r²SCAN+D3(BJ) predicts that CuBiSeTe [R-3m] has an average volume per atom of 27 Å3/atom.
DFT (LDA) predicts that As substituting for O in IrO2 [P42/mnm] (1 in 16) (remark: doubtful: it includes the strain energy of another functional's geometry) has a substitution energy E_sub of 5.1 eV.
TM predicts that a Ni-on-Cu substitution (Ni_Cu) in cubic Ti3Cu2O [P4132, #213] (1 in 8) (remark: doubtful: it includes the strain energy of another functional's geometry) has a substitution energy E_sub of -0.4 eV.
HSEsol gives tetragonal HfNi2B2(100) [I4/mmm, #139] (10.2 Å film) a DOS within ~0.2 eV of E_F of 0.516 states/eV per atom.
DFT (r2SCAN) predicts that a Zn-on-Cu substitution (Zn_Cu) in tetragonal Ti2Pt2NiCuAl2 [P-4m2, #115] (1 in 4) has a cell parameter a of 4.319 Å, a length of lattice vector c of 6.076 Å, a mean dopant–neighbour distance over the 8 closest atoms of 2.685 Å and a ΔV_atom/V_atom of 0.479 %.
DFT (LDA) predicts that the neutral Ni vacancy (V_Ni) in cubic Mo3Ni2N [P4132, #213] (24-atom cell) (remark: doubtful: the average over energy may be far from the value at the Fermi level itself, and can even change the other way) has a DOS within ~0.4 eV of E_F of 0.680 states/eV per atom.
hybrid DFT (HSE06) gives orthorhombic SrYAgSSe2 [Cmcm, #63] a cell parameter a of 4.159 Å, a b-axis lattice constant of 13.64 Å, a length of lattice vector c of 10.41 Å, a mass per unit volume of 5.338 g cm⁻³, an average nearest-neighbor distance of 2.690 Å and a closest atom–atom distance of 2.545 Å.
hybrid DFT (HSE06) gives cubic spinel copper chromite a largest on-site spin moment of 2.825 μ_B. Experimentally, CuCr2O4 (Fddd) has an ordered moment of 2.61 μB (for Cr, 2 K, neutron powder diffraction).
DFT (r2SCAN) gives orthorhombic Ta2Al3(100) [Fdd2, #43] (4.6 Å film) a DOS within ~0.2 eV of E_F of 0.565 states/eV per atom.
r²SCAN+rVV10 predicts that monoclinic Co8Ni2Pt [C2/m, #12] has a DOS within ~0.4 eV of E_F of 0.849 states/eV per atom, a spin polarization ratio near the Fermi energy of -69.71 % and a largest on-site spin moment of 2.037 μ_B.
SevenNet-0 (machine-learned potential) predicts that Rb2Cd2OSe2 [P-1] has an average volume per atom of 29 Å3/atom.
HSE12 predicts that a substitutional Co atom (Co_Sn) in alpha-tin (1 in 32) has a largest on-site spin moment of 2.415 μ_B.